- triclinic Ag<sub>2</sub>CrBr<sub>6</sub> (P-1, No. 2): r²SCAN+U+rVV10 EFG V<sub>zz</sub> (Ag) -2.70 ×10²¹ V/m², asymmetry parameter η of the Ag EFG tensor 0.48, EFG V<sub>zz</sub> (Cr) 1.42 ×10²¹ V/m², asymmetry parameter η of the Cr EFG tensor 0.12, modulus of the chromium nuclear quadrupole coupling e²Qq/h 5.15 MHz, highest nuclear quadrupole resonance frequency of chromium 2.58 MHz
- orthorhombic CsPbBr<sub>3</sub>: r²SCAN+rVV10 EFG V<sub>zz</sub> (Cs) 2.34 ×10²¹ V/m², asymmetry parameter η of the Cs EFG tensor 0.42, modulus of the cesium nuclear quadrupole coupling e²Qq/h 0.194 MHz, highest nuclear quadrupole resonance frequency of cesium 0.041 MHz, EFG V<sub>zz</sub> (Pb) 2.16 ×10²¹ V/m², asymmetry parameter η of the Pb EFG tensor 0.46
- monoclinic Au<sub>2</sub>AsTe (Cm, No. 8): r²SCAN+rVV10 EFG V<sub>zz</sub> (As) 13.1 ×10²¹ V/m², asymmetry parameter η of the As EFG tensor 0.13, modulus of the arsenic nuclear quadrupole coupling e²Qq/h 98.6 MHz, highest nuclear quadrupole resonance frequency of arsenic 49.4 MHz, EFG V<sub>zz</sub> (Te) 21.9 ×10²¹ V/m², asymmetry parameter η of the Te EFG tensor 0.77
- KV3Sb5 (P6/mmm): r²SCAN+rVV10 EFG V<sub>zz</sub> (K) 0.33 ×10²¹ V/m², asymmetry parameter η of the K EFG tensor 0.40, modulus of the potassium nuclear quadrupole coupling e²Qq/h 0.485 MHz, highest nuclear quadrupole resonance frequency of potassium 0.249 MHz, EFG V<sub>zz</sub> (V) -6.22 ×10²¹ V/m², asymmetry parameter η of the V EFG tensor 0.57
- triclinic CsScTe<sub>3</sub>O<sub>8</sub> (P-1, No. 2): r²SCAN EFG V<sub>zz</sub> (Cs) 5.40 ×10²¹ V/m², asymmetry parameter η of the Cs EFG tensor 0.70, modulus of the cesium nuclear quadrupole coupling e²Qq/h 0.448 MHz, highest nuclear quadrupole resonance frequency of cesium 0.091 MHz
- Rb3AsCl7 (P4/mbm): r²SCAN+rVV10 EFG V<sub>zz</sub> (As) -2.19 ×10²¹ V/m², asymmetry parameter η of the As EFG tensor 0.01, modulus of the arsenic nuclear quadrupole coupling e²Qq/h 16.5 MHz, highest nuclear quadrupole resonance frequency of arsenic 8.24 MHz
- monoclinic Sc<sub>3</sub>TaNb<sub>2</sub>C<sub>6</sub> (C2/m, No. 12): r²SCAN EFG V<sub>zz</sub> (Ta) -8.24 ×10²¹ V/m², asymmetry parameter η of the Ta EFG tensor 0.02, modulus of the tantalum nuclear quadrupole coupling e²Qq/h 631 MHz, highest nuclear quadrupole resonance frequency of tantalum 135 MHz, EFG V<sub>zz</sub> (Nb) -3.25 ×10²¹ V/m², asymmetry parameter η of the Nb EFG tensor 0.03
- monoclinic C<sub>4</sub>H<sub>12</sub>CuN<sub>2</sub>O<sub>6</sub> (C2/c, No. 15): r²SCAN+rVV10 EFG V<sub>zz</sub> (N) -4.49 ×10²¹ V/m², asymmetry parameter η of the N EFG tensor 0.12, modulus of the nitrogen nuclear quadrupole coupling e²Qq/h 2.22 MHz, highest nuclear quadrupole resonance frequency of nitrogen 1.73 MHz, EFG V<sub>zz</sub> (Cu) -12.0 ×10²¹ V/m², asymmetry parameter η of the Cu EFG tensor 0.06
- monoclinic CdFe<sub>2</sub>I<sub>8</sub> (C2/m, No. 12): r²SCAN+U+rVV10 EFG V<sub>zz</sub> (Cd) 2.34 ×10²¹ V/m², asymmetry parameter η of the Cd EFG tensor 0.02, EFG V<sub>zz</sub> (Fe) -3.31 ×10²¹ V/m², asymmetry parameter η of the Fe EFG tensor 0.56
- SbF3 (P4/nmm): r²SCAN+rVV10 EFG V<sub>zz</sub> (Sb) -39.4 ×10²¹ V/m², asymmetry parameter η of the Sb EFG tensor 0.00, modulus of the antimony nuclear quadrupole coupling e²Qq/h 517 MHz, highest nuclear quadrupole resonance frequency of antimony 155 MHz [experiment: SbF3 (Ama2): field gradient asymmetry = 0.052 (for Sb, at 298 K, by nuclear quadrupole resonance), quadrupole coupling = 527.1 MHz (for Sb, for ¹²¹Sb, at 298 K, by nuclear quadrupole resonance)]
- hexagonal Rb<sub>5</sub>AgAs<sub>2</sub> (P6<sub>3</sub>/mmc, No. 194): r²SCAN+rVV10 EFG V<sub>zz</sub> (Ag) -22.5 ×10²¹ V/m², asymmetry parameter η of the Ag EFG tensor 0.00, EFG V<sub>zz</sub> (As) 5.83 ×10²¹ V/m², asymmetry parameter η of the As EFG tensor 0.00, modulus of the arsenic nuclear quadrupole coupling e²Qq/h 43.8 MHz, highest nuclear quadrupole resonance frequency of arsenic 21.9 MHz
- orthorhombic TbRhGe (Pnma, No. 62): r²SCAN EFG V<sub>zz</sub> (Rh) 5.05 ×10²¹ V/m², asymmetry parameter η of the Rh EFG tensor 0.42, EFG V<sub>zz</sub> (Ge) 3.66 ×10²¹ V/m², asymmetry parameter η of the Ge EFG tensor 0.33, modulus of the germanium nuclear quadrupole coupling e²Qq/h 17.3 MHz, highest nuclear quadrupole resonance frequency of germanium 2.86 MHz
- tetragonal MgNiBN (P4/nmm, No. 129): r²SCAN EFG V<sub>zz</sub> (N) -2.01 ×10²¹ V/m², asymmetry parameter η of the N EFG tensor 0.00, modulus of the nitrogen nuclear quadrupole coupling e²Qq/h 0.996 MHz, highest nuclear quadrupole resonance frequency of nitrogen 0.747 MHz
- hexagonal SrHgSn (P6<sub>3</sub>mc, No. 186): r²SCAN EFG V<sub>zz</sub> (Sr) 1.05 ×10²¹ V/m², asymmetry parameter η of the Sr EFG tensor 0.00, modulus of the strontium nuclear quadrupole coupling e²Qq/h 7.71 MHz, highest nuclear quadrupole resonance frequency of strontium 1.29 MHz, EFG V<sub>zz</sub> (Sn) -2.87 ×10²¹ V/m², asymmetry parameter η of the Sn EFG tensor 0.00
- HfZr3Se8 (R-3m): r²SCAN+rVV10 EFG V<sub>zz</sub> (Hf) -5.34 ×10²¹ V/m², asymmetry parameter η of the Hf EFG tensor 0.00, modulus of the hafnium nuclear quadrupole coupling e²Qq/h 435 MHz, highest nuclear quadrupole resonance frequency of hafnium 93.2 MHz, EFG V<sub>zz</sub> (Zr) -2.03 ×10²¹ V/m², asymmetry parameter η of the Zr EFG tensor 0.09
- monoclinic Ca<sub>3</sub>LaV<sub>4</sub>O<sub>12</sub> (Pm, No. 6): r²SCAN+U EFG V<sub>zz</sub> (La) -7.37 ×10²¹ V/m², asymmetry parameter η of the La EFG tensor 0.52, modulus of the lanthanum nuclear quadrupole coupling e²Qq/h 36.7 MHz, highest nuclear quadrupole resonance frequency of lanthanum 7.65 MHz